Computed values

formula & space group & functional & result & lab value \\
\hline
KInSe2 & R-3m & r2SCANh & average volume per atom 27.2 A^3/atom & KInSe2 (C2/c): volume = 31.17 Å³/atom (diffraction) \\
Tc3Rh & Pmmn & DFT (r2SCAN) & bulk modulus K 317 GPa & - \\
Sr$_{2}$CuRuO$_{6}$ & R$\bar{3}$ & DFT (r2SCAN) & net spin moment 0.00 μB per atom & - \\
Re$_{3}$NCl$_{6}$ & P$\bar{1}$ & r2SCAN+rVV10 & formation energy per atom -0.62 eV atom⁻¹ & - \\